DFT results

[GGA-PBEsol] Sc4In3N7 in R3: mean electronic dielectric constant ε∞ = 9.397, isotropically averaged refractive index n(λ → ∞) = 3.065
[GGA-PBEsol] β-quartz GeO2 in P6222: mean electronic dielectric constant ε∞ = 2.776, isotropically averaged refractive index n(λ → ∞) = 1.666, Δn (ne − no) = 0.011 [experiment: GeO2 (P42/mnm): electronic permittivity = 4.1 (in the basal plane); GeO2 (hexagonal, P3121): size of the birefringence = 0.04; GeO2 (quartz, P3121): refractive index = 1.735]
[GGA-PBEsol] Mg₃HgTe₂Se₂ in Cmm2, no. 35 (remark: doubtful): mean electronic dielectric constant ε∞ = 6.911, isotropically averaged refractive index n(λ → ∞) = 2.629
[N12] Mg₂CdZn₂S₅ in I-4m2, no. 119: mean electronic dielectric constant ε∞ = 4.797, isotropically averaged refractive index n(λ → ∞) = 2.190, Δn (ne − no) = -0.018
[r2SCAN+D3(BJ)] lithium aluminate (LiAlO₂) in R3m, no. 160: mean electronic dielectric constant ε∞ = 2.865, isotropically averaged refractive index n(λ → ∞) = 1.693, Δn (ne − no) = -0.047 [experiment: LiAlO2 (phase not stated): refractive index = 1.6038 (at 589 nm, least principal value)]
[SG4] Cs₂BeO₂ in C2/m, no. 12: mean electronic dielectric constant ε∞ = 3.124, isotropically averaged refractive index n(λ → ∞) = 1.768
[GGA-PBEsol] Ca₂ZrPbO₆ in R3, no. 146: mean electronic dielectric constant ε∞ = 5.062, isotropically averaged refractive index n(λ → ∞) = 2.250, Δn (ne − no) = -0.036
[SOGGA] Ra₂LuSbO₆ in Fm-3m, no. 225: mean electronic dielectric constant ε∞ = 4.488, isotropically averaged refractive index n(λ → ∞) = 2.119, Δn (ne − no) = 0.000
[DFT-LDA] Cs₂ClF in P4/mmm, no. 123: mean electronic dielectric constant ε∞ = 2.533, isotropically averaged refractive index n(λ → ∞) = 1.591, Δn (ne − no) = -0.004
[GGA-PBEsol] Sn₂SiN₄ in Imma, no. 74 (remark: doubtful): mean electronic dielectric constant ε∞ = 7.534, isotropically averaged refractive index n(λ → ∞) = 2.745
[GGA-PBEsol] B12SbP in R3m: mean electronic dielectric constant ε∞ = 7.952, isotropically averaged refractive index n(λ → ∞) = 2.820, Δn (ne − no) = 0.018
[GGA-PBEsol] Cd4S2TeSe in I-4 (remark: doubtful): mean electronic dielectric constant ε∞ = 7.739, isotropically averaged refractive index n(λ → ∞) = 2.782
[GGA-PBEsol] Mg₃HgSe₄ in P-43m, no. 215: mean electronic dielectric constant ε∞ = 6.132, isotropically averaged refractive index n(λ → ∞) = 2.476, Δn (ne − no) = 0.000
[GGA-PBEsol] Pb₂TiSnO₆ in I4mm, no. 107: mean electronic dielectric constant ε∞ = 6.835, isotropically averaged refractive index n(λ → ∞) = 2.614, Δn (ne − no) = -0.036
[GGA-PBEsol] K₂AsOF₅ in I4mm, no. 107: mean electronic dielectric constant ε∞ = 2.126, isotropically averaged refractive index n(λ → ∞) = 1.458, Δn (ne − no) = 0.020
[GGA-PBEsol] Cd₃Al₂GaAs₃Se₃ in Cm, no. 8 (remark: doubtful): mean electronic dielectric constant ε∞ = 9.863, isotropically averaged refractive index n(λ → ∞) = 3.141
[DFT-LDA] LiTaIrAl in F-43m, no. 216 (remark: doubtful): mean electronic dielectric constant ε∞ = 21.54, isotropically averaged refractive index n(λ → ∞) = 4.641
[r2SCAN meta-GGA] CaGaBSnO6 in R3: mean electronic dielectric constant ε∞ = 3.375, isotropically averaged refractive index n(λ → ∞) = 1.837, Δn (ne − no) = -0.139
[GGA-PBEsol] CsRbNb₂N₄ in F-43m, no. 216: mean electronic dielectric constant ε∞ = 7.244, isotropically averaged refractive index n(λ → ∞) = 2.692, Δn (ne − no) = 0.000
[GGA-PBEsol] CsRb3Te2Cl8Br4 in P-4m2: mean electronic dielectric constant ε∞ = 3.675, isotropically averaged refractive index n(λ → ∞) = 1.917, Δn (ne − no) = 0.112
[GGA-PBEsol] Li₄BaSrO₄ in C2/m, no. 12: mean electronic dielectric constant ε∞ = 3.644, isotropically averaged refractive index n(λ → ∞) = 1.909
[GAM] Fr₂Se in Fm-3m, no. 225 (remark: doubtful): mean electronic dielectric constant ε∞ = 4.024, isotropically averaged refractive index n(λ → ∞) = 2.006
[GGA-PBEsol] CaMg₂Hg₃O₆ in C2/m, no. 12: mean electronic dielectric constant ε∞ = 4.915, isotropically averaged refractive index n(λ → ∞) = 2.217
[GGA-PBEsol] Al₅As₂P₂Sb in Imm2, no. 44 (remark: doubtful): mean electronic dielectric constant ε∞ = 9.715, isotropically averaged refractive index n(λ → ∞) = 3.117